DFT results

Compound & Symmetry & System & Method & Remark & Result & expt. \\
\hline
tetragonal MgGeS$_2$ & P4/mmm & - & M06-SX & - & average volume per atom 18.7 Å3/atom & - \\
trigonal Ta$_3$Cr$_3$C$_2$N$_4$ & P3m1 & - & PBEsol+SOC & - & DOS near E$_F$ (about ±0.4 eV) 0.532 states/eV per atom; maximum atom-resolved spin moment 2.674 Bohr magnetons; largest magnitude of the atomic orbital moment μ$_L$ 0.027 Bohr magnetons & - \\
L21 TaCo$_2$Al & - & +1% (110) biaxial strain & EAM (force field) & - & strain energy 1.473 meV/atom; average in-plane stress (tensile positive) 1.659 GPa & - \\
RbLiH2Br2Cl2 & C2 & -2.4% uniaxial strain along [010] & HSE & - & calculated minimum vertical band gap 5.632 eV; directionally averaged hole effective mass (harmonic mean) 1.946 m₀ & - \\
rhombohedral Fe$_3$Al$_3$Si & R$\bar{3}$m & - & r²SCAN & - & DOS near E$_F$ (about ±0.2 eV) 0.624 states/eV per atom; Hill-averaged shear modulus G$_H$ 120.3 GPa; polycrystalline Young's modulus (Hill) 295.5 GPa; elastic stiffness c11 354.2 GPa; elastic stiffness c12 107.3 GPa; elastic stiffness c13 93.03 GPa & - \\
BaZrPbO5 & C2/c & +0.5% biaxial strain in the (100) plane & GGA-PBEsol & - & m$_e$* 0.35 m₀ & - \\
tetragonal MgZnGaAl$_2$ & I4mm & - & HSE & doubtful: it includes the strain energy of another functional's geometry & ΔH$_f$ -0.04 eV atom⁻¹ & - \\
monoclinic Lu$_6$Se$_5$ & C2/m & +0.8% (001) biaxial strain & r²SCAN & - & DOS near E$_F$ (about ±0.4 eV) 0.530 states/eV per atom; strain energy 0.991 meV/atom; average in-plane stress (tensile positive) 0.918 GPa & - \\
SnBi4S7 & Cm & -3% uniaxial strain along [100] & r²SCAN & - & average volume per atom 26.1 Å3/atom & - \\
rhombohedral PbZnTe$_2$ & R3m & - & PET-OMat-S+D3(BJ) (machine-learned potential) & - & wavenumber of the lowest-lying optical phonon at the Brillouin zone centre (negative if imaginary) 21.88 cm-1 & - \\
cubic TaCo$_2$ & Fd$\bar{3}$m & - & rVV10 & - & net magnetic moment μ 0.21 Bohr magnetons per atom & - \\
COS & R3m & at 2 GPa & TASK & - & calculated energy gap 5.65 eV & - \\
trigonal NbZr$_2$SiC$_4$ & P3m1 & at the lattice parameters of NbTi$_2$SiC$_4$ & LDA & - & DOS near E$_F$ (about ±0.2 eV) 0.325 states/eV per atom & - \\
CTe2 & Pbcn & -1.6% biaxial strain in the (001) plane & HSE06+D3 & doubtful & m$_e$* 0.69 m₀ & - \\
monoclinic NbCo$_3$NiAg & Cm & Cm-type order, 33% pairs of dissimilar atoms & HSE & - & net magnetic moment μ 0.85 Bohr magnetons per atom & - \\
tetragonal Ba$_4$Ti$_3$Se$_{10}$ & I4/mmm & - & HSE & - & DOS near E$_F$ (about ±0.4 eV) 0.119 states/eV per atom & - \\
hexagonal Co$_7$Ni & P$\bar{6}$m2 & - & r²SCAN & - & average volume per atom 10.6 Å3/atom & - \\
Fe4Co4N & I4/mmm & +2.4% shear strain between [110] and [001] & LDA & - & DOS near E$_F$ (about ±0.2 eV) 1.069 states/eV per atom; spin polarisation near the Fermi level -48.68 %; maximum atom-resolved spin moment 2.334 Bohr magnetons & - \\
monoclinic BeCuGaSe$_3$ & Cc & +0.5% (001) biaxial strain & r²SCAN & - & average volume per atom 20.3 Å3/atom & - \\
Ti7FeN2 & Fm-3m & - & LDA (VWN) & not the ground state & DOS near E$_F$ (about ±0.2 eV) 0.941 states/eV per atom; spin polarisation near the Fermi level 18.86 %; maximum atom-resolved spin moment 2.184 Bohr magnetons & - \\
monoclinic LaMnO$_3$ & C2/m & - & r²SCAN & not the ground state & maximum atom-resolved spin moment 3.294 Bohr magnetons & LaMnO3 (Pnma): ordered moment 3.7 μB (for Mn) \\
Ag2MnSeO6 & R3 & on the lattice of Ag2MnTeO6 & r²SCAN & - & maximum atom-resolved spin moment 2.915 Bohr magnetons; median photon energy of the optical transitions 3.938 eV & - \\
cubic SrMgYTaO$_6$ & F$\bar{4}$3m & at the lattice parameters of BaMgYTaO$_6$ & optB86b-vdW & - & m$_e$* 0.88 m₀ & - \\
orthorhombic CsCoS$_2$ & Immm & - & r²SCAN & - & ΔH$_f$ -0.87 eV atom⁻¹ & - \\
BaCuMnS3 & P21/m & - & HSE & - & maximum atom-resolved spin moment 3.984 Bohr magnetons & - \\
MnP-type PdGe & - & -3.6% biaxial (001) strain at constant perpendicular cell length & r²SCAN & - & DOS near E$_F$ (about ±0.2 eV) 0.233 states/eV per atom; strain energy 45.42 meV/atom; average in-plane stress (tensile positive) -13.60 GPa & - \\
rhombohedral TlSbF$_6$ & R$\bar{3}$ & - & HSE & - & Θ$_D$ (elastic) 135.0 K & - \\
monoclinic LuI$_3$O$_9$ & P2$_1$/c & - & GGA-PBEsol & - & mass density 6.265 g/cm³; average nearest-neighbor distance ⟨d$_{NN}$⟩ 1.873 angstrom; a-axis length 8.567 angstrom; cell parameter along the b axis 5.912 angstrom; c-axis length 16.11 angstrom; lattice angle β of the conventional cell 114.6 ° & a = 8.641, b = 5.996 Å (single crystal, single-crystal X-ray diffraction, on the paper's own axes); LuI3O9 (phase not stated): density 6.12 g/cm³ (calculated X-ray density) \\
orthorhombic C$_7$H$_9$N & Fdd2 & external pressure of 1.5 GPa & HSE06+D3 & - & average volume per atom 8.2 Å3/atom & C7H9N (Fdd2) at ambient pressure: volume 9.48 Å³/atom (120 K, diffraction) \\
orthorhombic Se & C222$_1$ & - & HSE06+D3(BJ) & - & m$_e$* 0.71 m₀ & - \\
triclinic C$_4$H$_5$N$_3$O$_5$ & P$\bar{1}$ & +0.75% (001) biaxial strain & rVV10 & - & average volume per atom 9.5 Å3/atom & unstrained C4H5N3O5 (P-1): volume 9.84 Å³/atom (170 K, diffraction) \\
tetragonal Ca$_4$Zn$_2$N$_2$BiSb & P4/mmm & sheared by +4.5% between the [001] and [110] axes & r²SCAN & - & DOS near E$_F$ (about ±0.2 eV) 0.092 states/eV per atom; strain energy 7.795 meV/atom; τ$_{shear}$ 2.707 GPa & - \\